Calculated properties

Compound  Symmetry  Case  Theory  Remark  V/N [Å³ per atom]  measured
Ta-Au compound TaAu5  #12  under 12 GPa  r²SCAN  -  16.5  -
Rb2AsOF5  I4mm  +1% biaxial strain in the (110) plane  vdW-DF2  -  18.4  -
MnFeNi10  C2/m  -  HSEsol  -  10.8  -
Ag2SeO4  #70  -  MACE-MPA-0 (machine-learned potential)  -  15.8  volume 14.60 Å³/atom (diffraction)
vanadium palladium germanide (VPdGe)  #189  -  PBEsol  not the ground state  14.6  -
magnesium cadmium tungsten oxide (MgCd2WO6)  #146  under 7.5 GPa  OFR2  -  11.1  -
Ge2Si3  Cm  -  PET-OMat-S (machine-learned potential)  -  21.6  -
strontium aluminum tantalum oxide (Sr2AlTaO6)  #12  -  HSE06  -  11.8  -
Rh-Sn-Pb compound Rh4Sn3Pb5  #215  -1.2% [110] uniaxial strain  PBEsol  -  22.7  -
cesium sodium iridium chloride (Cs2NaIrCl6)  #225  +0.8% [110] uniaxial strain  r2SCAN+D3(BJ)  -  26.8  -
ordered SrSe0.8Te0.2  #71  -  PET-OMat-S (machine-learned potential)  -  32.7  -
zirconium copper silicide (ZrCuSi2)  #129  -  optB88-vdW  -  15.8  -
BaCaOS  P63mc  -  HSE06  -  25.9  -
BaSrPdAg  F-43m  -  PET-OMat-S (machine-learned potential)  -  30.5  -
Au2Ca2BiSb  P-4m2  -  PET-MAD-S 1.6 (machine-learned potential)  -  26.8  -
Co-Ag-Al compound Co2AgAl  #156  -1% [1-100] uniaxial strain  PBEsol  -  13.0  -